Task: estimate the LDA result for Hf2ZrTi5N8 (space group R3m) (remark: doubtful: it includes the strain energy of another functional's geometry).
Answer: formation energy -2.14 eV per atom

Task: estimate the HSE06 result for a Cl dopant on a Br site (Cl_Br) in PbCs2GeBr6 (space group I4/mmm) (site fraction 1/18).
Answer: substitution energy -0.30 eV

Task: estimate the TM result for the phenacite-type trigermanium tetranitride(10-10) surface (13.9 Å thick layer) (remark: doubtful: it includes the strain energy of another functional's geometry).
Answer: surface energy 1.72 J/m²

Task: estimate the HSE06 result for a neutral missing N atom (v_N) (site 6 of 6) in scandium aluminum nitride (ScAl2N3) (space group P3m1) (supercell of 48 atoms) (remark: doubtful).
Answer: calculated widest gap near the Fermi level 2.425 eV

Q: What does PBEsol give for ordered TiTa0.5Nb0.5Mo6 (space group I4/mmm)?
A: The volume is 15.5 Å³ per atom.

Q: What does MACE-MPA-0+D3(BJ) (machine-learned potential) give for lithium calcium cobalt hydride (LiCaCoH6) (space group F-43m)?
A: The volume is 8.2 Å³ per atom.

Task: estimate the HSE06 result for tungsten diphosphide (space group C2/m).
Answer: calculated band gap 0.00 eV
In the lab, WP2 (Cmc21) shows a band gap of 0 eV (a metal, no gap).

Q: What does r2SCAN give for a two-dimensional structure of silicon monoarsenide?
A: The electron affinity is 3.68 eV.